Calculations on Ga3InTe4 (P3m1) with PET-MAD-S 1.6+D3(BJ) (machine-learned potential) yield a mean atomic volume of 31.5 Å³/atom. Calculations on HfCuSrO4 (I4mm) (under 2.5 GPa) with PET-OMat-S (machine-learned potential) yield a mean atomic volume of 12.4 Å³/atom. Calculations on Pb3F5Br (Cmc21) (at 4.5 GPa) with PBEsol yield a mean atomic volume of 17.3 Å³/atom. Calculations on SnZnTe2 (P4mm) with rev-vdW-DF2 yield a mean atomic volume of 30.7 Å³/atom. Calculations on Al5Ni (Immm) (under 1.5 GPa) with PET-MAD-S 1.6 (machine-learned potential) yield a mean atomic volume of 15.0 Å³/atom. With CHGNet 0.3.0 (machine-learned potential), we obtain for Al2GaIn2As5 (R3m) (biaxially strained by -2% in the (11-20) plane) a mean atomic volume of 25.5 Å³/atom. Calculations on epsilon-Fe with PBEsol yield a mean atomic volume of 9.8 Å³/atom. Experiment gives Fe (Im-3m) a volume of 11.84 Å³/atom (diffraction). With GFN1-xTB (tight binding), we obtain for Pb3CdTe4 (Pm-3m) a mean atomic volume of 29.8 Å³/atom. Calculations on ZrTa7Si8 (Pmmm) with PBEsol yield a mean atomic volume of 15.7 Å³/atom. Calculations on Ti4Al3C6 (P63/mmc) with MACE-MPA-0 (machine-learned potential) yield a mean atomic volume of 10.8 Å³/atom. Calculations on Cs2BaV4O12 (P4/mmm) with r2SCAN yield a mean atomic volume of 19.7 Å³/atom. With r²SCAN+rVV10, we obtain for Al4TeSe2S (P3m1) a mean atomic volume of 25.7 Å³/atom.